HSE06 hybrid DFT gives Cu2TiSe3 (C2/m) a computed band gap of 1.0 eV. HSE06 hybrid DFT gives Cs3Cr2Br9 (P6_3/mmc) a computed band gap of 3.1 eV. HSE06 hybrid DFT gives Ba4Ta2O9 (C2/c) a computed band gap of 5.0 eV. r2SCAN meta-GGA gives RuSb2O6 (P4_2/mnm) a computed band gap of 0.0 eV. HSE06 hybrid DFT gives olivine-type Mg2SiS4 a computed band gap of 4.0 eV. HSEsol gives CsMg4P3 (P4/mmm) a computed band gap of 1.9 eV. HSE06 hybrid DFT predicts that CuHg2GaS4 (I-42m) has a computed band gap of 1.1 eV. DD-RSH-CAM with spin-orbit coupling gives Cd2ZnTe3 (Cc) a computed band gap of 1.9 eV. DD-RSH-CAM gives AlSiCN (Pmn2_1) a computed band gap of 4.5 eV. HSE06 hybrid DFT predicts that half-Heusler LiAlSi has a computed band gap of 0.5 eV. an optimally tuned hybrid with spin-orbit coupling gives LaCO (C2/m) a computed band gap of 5.2 eV. HSE06 hybrid DFT gives Ba2Cu3VS6 (C2/c) a computed band gap of 1.5 eV. HSE06 hybrid DFT predicts that calcite-type FeBO3 (R-3c) has a computed band gap of 3.7 eV. HSE06 hybrid DFT gives ScIn3S6 (I4_1/amd) a computed band gap of 1.8 eV. HSE06 hybrid DFT predicts that pyrochlore Er2Hf2O7 (remark: 4f levels left out) has a computed band gap of 4.4 eV. HSE06 hybrid DFT gives Sr2YTaO6 (Fm-3m) a computed band gap of 5.0 eV. In experiments on Sr2YTaO6 (P21/c), the optical gap is 4.7 eV (at room temperature, from the onset of optical absorption). HSEsol predicts that rhombohedral Al4C3 has a computed band gap of 2.1 eV. When Al4C3 (R-3m) is measured, the band gap is 3.0 eV (approximate value). r2SCAN+rVV10 gives Cs2GeTe3 (C2/m) a computed band gap of 0.9 eV. HSE06 hybrid DFT predicts that Mg2InN (Cmcm) has a computed band gap of 0.0 eV. HSE06 hybrid DFT gives ordered Mg0.8Hg0.2S (R3m) a computed band gap of 2.3 eV. r2SCAN meta-GGA predicts that Sr4Cd2N (I41/amd) has a computed band gap of 0.0 eV. HSE06 hybrid DFT predicts that Ag2ZnSnTe4 (I-4) has a computed band gap of 0.9 eV. HSE06 hybrid DFT gives La3AgSnSe7 (P63) a computed band gap of 2.2 eV. HSE06 hybrid DFT predicts that SnO2 (Fdd2) has a computed band gap of 3.5 eV. In the lab, SnO2 (rutile, P42/mnm) shows a band gap of 3.5 eV. HSE06 with spin-orbit coupling predicts that alpha-GeS has a computed band gap of 1.7 eV. Experimentally, it has a band gap of 1.8 eV (orthorhombic). DD-RSH-CAM with spin-orbit coupling predicts that ordered CaTe0.75Se0.25 (P-4m2) has a computed band gap of 3.7 eV. HSE06 hybrid DFT gives Mg2HgCdS4 (I-42m) a computed band gap of 2.6 eV. HSE06 hybrid DFT predicts that Sc2Ti2O7 (Fd-3m) has a computed band gap of 4.0 eV. r2SCAN meta-GGA gives Na4GaAl2Si3O12I (Cc) a computed band gap of 4.7 eV. HSE06 hybrid DFT gives CaIn2N2 (R-3m) a computed band gap of 1.3 eV. HSE06 hybrid DFT predicts that Ag2CuSbO4 (P1) has a computed band gap of 0.7 eV. HSEsol predicts that CaBi2Te4 (R-3m) has a computed band gap of 1.2 eV.